1. NaPoS2 (I41/amd): PBEsol enthalpy of formation -0.55 eV atom⁻¹
2. Ru6Al5Ge (Cmmm): r²SCAN (remark: doubtful: it includes the strain energy of another functional's geometry) enthalpy of formation -0.68 eV atom⁻¹
3. Y8ON (C2), 1 + 1 superlattice: SevenNet-0 (machine-learned potential) enthalpy of formation -0.88 eV atom⁻¹
4. NaLiPbGeBr3Cl3 (R3), (1+1) SL: rSCAN (remark: doubtful: it includes the strain energy of another functional's geometry) enthalpy of formation -1.38 eV atom⁻¹
5. MoRuSi (P-6m2): r²SCAN enthalpy of formation -0.34 eV atom⁻¹
6. ordered Zr0.5Ti0.5Ir3 (Fm-3m), (1+1) SL: RPA@r²SCAN enthalpy of formation -0.77 eV atom⁻¹
7. Ti6InSn (Pmm2), 1 + 1 superlattice: PBEsol enthalpy of formation -0.26 eV atom⁻¹
8. CoNiInBi (Pmn21): r²SCAN enthalpy of formation 0.15 eV atom⁻¹
9. L12 TiCo3: r²SCAN (remark: doubtful) enthalpy of formation -0.19 eV atom⁻¹
10. Li2Nb2FeRuPb2 (P-4m2), (2+2) SL: r²SCAN enthalpy of formation -0.01 eV atom⁻¹
11. MnP-type RhGe: AM05 (remark: doubtful: it includes the strain energy of another functional's geometry) enthalpy of formation -0.59 eV atom⁻¹; vs expt.: formation enthalpy -113.8 kJ/mol (direct synthesis calorimetry)
12. BaCuGe2 (Cmcm): PBEsol enthalpy of formation -0.43 eV atom⁻¹
13. BeCu2SiSe4 (Amm2): SCAN (remark: doubtful: it includes the strain energy of another functional's geometry) enthalpy of formation -0.41 eV atom⁻¹
14. Ag2AlFeS4 (I-4): SevenNet-l3i5 (machine-learned potential) enthalpy of formation -0.48 eV atom⁻¹
15. TaNb2Si2 (P4/mbm): PET-MAD-S 1.6 (machine-learned potential) enthalpy of formation -0.71 eV atom⁻¹
16. Hf2CrCd (P4/mmm): TM (remark: doubtful: it includes the strain energy of another functional's geometry) enthalpy of formation 0.03 eV atom⁻¹
17. ordered Ta3Al0.5Ga0.5 (C2/m), (2+2) SL: r²SCAN enthalpy of formation -0.19 eV atom⁻¹
18. La2Rh2Pd2BiSbAs2 (P4mm), (1+1) SL: PBEsol enthalpy of formation -0.92 eV atom⁻¹
19. ScCu2 (Imma): HSE06 enthalpy of formation -0.21 eV atom⁻¹
20. Y2TaNbO8 (P2/c), (2+2) SL: PBEsol (remark: doubtful: the cell's symmetry or starting geometry may have kept it from a lower structure) enthalpy of formation -3.32 eV atom⁻¹
21. TiNbPd4Al2 (P-3m1), 2 + 2 superlattice: MS-PBEl (remark: doubtful: it includes the strain energy of another functional's geometry) enthalpy of formation -0.67 eV atom⁻¹
22. Ti2Pd2SiGe (Pmn21): HSE06 enthalpy of formation -0.90 eV atom⁻¹
23. V5Cr (Cmmm): optPBE-vdW (remark: doubtful: it includes the strain energy of another functional's geometry) enthalpy of formation -0.02 eV atom⁻¹
24. Ti4CrWAl2Ga2 (P2/m), 2 + 2 superlattice: LDA (remark: doubtful: it includes the strain energy of another functional's geometry) enthalpy of formation -0.20 eV atom⁻¹
25. Y2InGaC2O2 (P3m1), 2 + 2 superlattice: r²SCAN enthalpy of formation -1.46 eV atom⁻¹
26. SrMgCoGa2 (P4/mmm): r²SCAN (remark: doubtful) enthalpy of formation -0.26 eV atom⁻¹
27. ordered Ta0.5Nb0.5Pd3 (Pmm2), (1+1) SL: MS2 (remark: doubtful: it includes the strain energy of another functional's geometry) enthalpy of formation -0.46 eV atom⁻¹
28. PtSiGe (P4/mmm), (2+2) SL: PET-OMAD-S (machine-learned potential) enthalpy of formation -0.44 eV atom⁻¹
29. SrPtSnSiGe (P4mm), (1+1) SL: PET-OMAD-S (machine-learned potential) enthalpy of formation -0.67 eV atom⁻¹
30. Nb6GeSb (Pm-3), (1+1) SL: MS-B86bl enthalpy of formation -0.34 eV atom⁻¹
31. ordered RuSi0.5Ge0.5 (P-3m1), (3+3) SL: r²SCAN enthalpy of formation -0.42 eV atom⁻¹
32. ScInTe2 (P-6m2), (4+4) SL: PET-OMat-S (machine-learned potential) enthalpy of formation -0.76 eV atom⁻¹